## Cd4SSe3 (C2/m), (010) surface, 5.9 Å film
PET-OMat-S (machine-learned potential) results
surface energy: 0.55 J/m²

## In5Bi2Te (Fmm2)
r2SCAN+D3(BJ) results
density of states within about 0.4 eV of the Fermi level: 0.411 states/eV per atom

## ordered CdSn₀.₅Ge₀.₅P₂ (I4̄), (100) face, film thickness 5.8 Å
r²SCAN results
ionization potential: 4.94 eV

## In₅GaP₆ (C222), neutral point defect Vac_{In} (site 3 of 3), pure-element reservoirs, 24-atom supercell
HSE06 results
remark: doubtful: it includes the strain energy of another functional's geometry
defect formation energy: 5.04 eV

## NiNbP₂ (P6₃/mmc), (112̄0) face, film thickness 8.4 Å
PBEsol results
work function: 4.52 eV

## In₅AlAs₃Sb₃ (Amm2)
PBEsol results
energy of formation: 0.00 eV per atom

## ordered CaMg₀.₅Zn₁.₅ (P6₃/mmc), point defect Cu_{Mg}, 1/6 substitution
HSE06 results
substitution energy: 0.10 eV

## SrPdP (P6₃/mmc), (112̄0) face, film thickness 4.1 Å
TM results
work function: 3.13 eV

## Nb3WS8 (R-3m)
SCAN+rVV10 results
remark: doubtful: it includes the strain energy of another functional's geometry
energy of mixing from NbS2 and WS2 in the R-3m structure: 8.552 meV/atom

## ZnIn₂Se₄ (P4̄2m)
r²SCAN results
volume: 27.3 Å³ per atom
experimental value: ZnIn2Se4 (I-4): volume 26.60 Å³/atom (diffraction)

## LiYS₂ (I4₁/amd)
evGW0@r2SCAN results
calculated widest gap near the Fermi level: 3.311 eV
calculated gap between filled and empty levels: 3.311 eV

## CaZnSn (F4̄3m), (110) face, film thickness 9.3 Å
r²SCAN results
surface energy: 0.84 J/m²

## Y₃ScO₆ (R3̄), point defect P_{O} (site 2 of 2), 1/24 substitution
GW (G₀W₀@r2SCAN) results
calculated widest gap near the Fermi level: 2.690 eV
calculated gap between filled and empty levels: 2.048 eV

## Mg2Pt6B (Fm-3m)
LAK results
remark: doubtful: it includes the strain energy of another functional's geometry
energy of formation: -0.67 eV per atom

## SnS (Cmc2₁), isolated sheet, 3 ML
r2SCAN+rVV10 results
calculated smallest direct gap: 1.608 eV
experimental value: bulk SnS (Pnma): smallest direct gap 1.23 eV (20 K, photoreflectance)

## Ti₅Ga₁₁ (P4mm), point defect Nb_{Ti} (site 5 of 5), 20% Nb substitution
r²SCAN results
lattice constant a: 3.858 Å
lattice constant c: 16.60 Å
mean distance from the doped site to its 12 nearest neighbours: 2.845 Å
change in volume per atom: 0.324 %

## Mn₄CrO₈ (C2/m), point defect Co_{Mn} (site 2 of 3), 1/8 substitution
HSE06 results
remark: not the ground state
density of states within about 0.4 eV of the Fermi level: 0.001 states/eV per atom
net spin moment of the cell: 34 μB
largest spin moment on one atom: 4.336 μB

## antiperovskite Co₃CuN, neutral point defect Vac_{Cu}, pure-element reservoirs, 35-atom supercell
PBEsol results
defect formation energy: 1.40 eV

## Sc₂Ni₆Ge (C2/m)
OFR2 results
remark: doubtful: it includes the strain energy of another functional's geometry
energy of formation: -0.46 eV per atom

## La₄InTe₃ (I4/mmm), (100) face, film thickness 6.4 Å
r2SCAN+SOC results
density of states within about 0.2 eV of the Fermi level: 0.529 states/eV per atom

## Sc₃NiAu₂ (P4/mmm), point defect Cu_{Au}, 1/8 substitution
HSE06 results
density of states within about 0.4 eV of the Fermi level: 0.519 states/eV per atom

## Y₆MnSn₂ (P6̄2m), (101̄0) face, film thickness 14.0 Å
MACE-MPA-0 (machine-learned potential) results
surface energy: 0.92 J/m²

## Co₂Pt, (001)-oriented film, approximately 11 Å thick, with Fe on the outermost Co sites
HSE06 results
calculated band gap: 0.00 eV

## ZrNiSi₂ (Cmcm), (001) face, film thickness 9.6 Å
HSE06 results
density of states within about 0.2 eV of the Fermi level: 0.320 states/eV per atom